* diamond (C), ε_biax = -1% in the (001) plane: PET-MAD-S 1.6 (machine-learned potential) volume 5.5 Å³/atom [experiment: unstrained C (Fd-3m): volume = 5.67 Å³/atom (diffraction)]
* Ti2RuCu (P4mm): PBEsol volume 14.1 Å³/atom
* zinc-blende ZnS (F-43m), +1% uniaxial strain along [110]: Stillinger-Weber (force field) volume 19.8 Å³/atom [experiment: unstrained ZnS (F-43m): volume = 19.84 Å³/atom (diffraction)]
* Ga2BP3 (P3m1): PET-MAD-S 1.6 (machine-learned potential) volume 17.2 Å³/atom
* TiAl (P-3m1), (4,4) superlattice: PBEsol volume 16.5 Å³/atom
* moissanite-6H (SiC), uniaxially strained by -1.5% along [0001]: PET-OMat-S (machine-learned potential) volume 10.4 Å³/atom [experiment: unstrained SiC (6-layer polytype, P63mc): volume = 10.36 Å³/atom (diffraction)]
* BeMoO4 (F-43m): LDA volume 19.1 Å³/atom
* MoH2 (Fm-3m): r2SCAN volume 7.1 Å³/atom
* B2 W0.5Mo0.5 (Pm-3m): r2SCAN volume 15.8 Å³/atom
* B2 IrAl (Pm-3m), -1.5% biaxial strain in the (001) plane: PBEsol volume 13.2 Å³/atom
* AlN, ε_biax = -2.25% in the (0001) plane: LDA volume 9.9 Å³/atom [experiment: unstrained AlN (P63mc): volume = 10.43 Å³/atom (diffraction)]
* ordered ZnTe0.5Se0.5 (P-4m2): LDA volume 24.2 Å³/atom